Simulation summary

Compound & Space group & Case & expt. & Functional & Remark & Result \\
\hline
lithium hydroxide (LiOH) & P4/nmm, No. 129 & ε_[100] = -0.75%, uniaxial & unstrained LiOH (P4/nmm): volume 9.08 Å³/atom (diffraction) & PBE+D3(BJ) & - & volume 8.3 Å³/atom \\
Sr3CrO5 & I4/mcm & - & - & PBE+U & - & largest spin moment on one atom 1.930 μB \\
SbBP2 & P3m1 & - & - & PET-MAD-S 1.6 (machine-learned potential) & without LO-TO splitting & highest zone-center phonon 647 cm-1 \\
Ag1 Ge1 Mn1 Pt1 & F$\bar{4}$3m, No. 216 & - & - & DFT (PBEsol) & - & magnetic moment 1.02 μB/atom \\
In1 N3 Sc1 Y1 & Pm, No. 6 & - & - & r2SCAN meta-GGA & - & density 6.202 g/cm³; mean distance to the nearest neighbour 2.316 Å; lattice constant a 5.728 Å; lattice constant b 3.340 Å; lattice constant c 8.137 Å; β of the conventional cell 90.71 ° \\
titanium orthosilicate (TiSiO$_4$) & Cmmm, No. 65 & (001) in-plane biaxial strain of -1% & - & rigid-ion Morse (force field) & - & energy relative to the unstrained cell 2.702 meV/atom; mean in-plane stress, positive in tension -4.723 GPa \\
Bi1 O6 Sc1 Sr2 & Imm2, No. 44 & - & - & DFT (PBE) & doubtful & hole mass (harmonic mean over directions) 1.210 m_e \\
CoFe & R-3m & - & Fe0.5Co0.5 (B2, Pm-3m): ordered moment 3 μB (for Fe, ordered alloy, approximate value, polarised neutron diffraction) & DFT (PBEsol) & - & density of states within about 0.2 eV of the Fermi level 1.297 states/eV per atom; mean Fermi velocity 2.671 10⁵ m/s; spin polarisation near the Fermi level -32.18 %; largest spin moment on one atom 2.376 μB; energy relative to the P21/m structure 62.32 meV/atom \\
Li1 Na1 Nb2 O6 & R3, No. 146 & (0001) in-plane biaxial strain of +3.6% & - & PET-MAD-S 1.6 (machine-learned potential) & - & energy relative to the unstrained cell 17.28 meV/atom; mean in-plane stress, positive in tension 6.277 GPa \\
As2 Pd2 Sr1 & I4/mmm, No. 139 & - & - & LAK & - & density of states within about 0.2 eV of the Fermi level 0.391 states/eV per atom \\
Cd1 Ge2 La2 Pt1 & P$\bar{6}$m2, No. 187 & - & - & PET-OMAD-S (machine-learned potential) & - & bulk modulus 74 GPa \\
Nb1 O8 Ti3 & C2/m, No. 12 & - & - & DFT (PBEsol) & - & formation energy -3.03 eV/atom \\
rhombohedral LaGaO3 & R-3c & -1.2% biaxial strain in the (0001) plane & unstrained LaGaO3 (high-temperature, LaAlO3 type, R-3c): a = 5.579, c = 13.54 Å (high-temperature phase, hexagonal axes); unstrained LaGaO3 (perovskite, Pnma): density 7.208 g/cm³ (from unit-cell volume) & DFT (PBE) & - & lattice constant a 5.533 Å; lattice constant c 13.57 Å; density 7.106 g/cm³; mean distance to the nearest neighbour 2.073 Å; shortest distance from O to its first shell of neighbours 1.992 Å; longest distance from O to its first shell of neighbours 1.992 Å \\
Mo3 Re1 S5 Se3 & Cm, No. 8 & - & - & DFT-LDA & - & density of states within about 0.4 eV of the Fermi level 0.245 states/eV per atom \\
Ge7 Se8 Sn1 & Cm, No. 8 & (001) in-plane biaxial strain of +1.6% & - & DFT-LDA & doubtful & electron effective mass 0.20 m_e \\
Ca1 O6 Sr1 Ti2 & P4mm, No. 99 & (001) in-plane biaxial strain of +3% & - & DFT (PBE) & - & energy relative to the unstrained cell 17.61 meV/atom; mean in-plane stress, positive in tension 7.971 GPa \\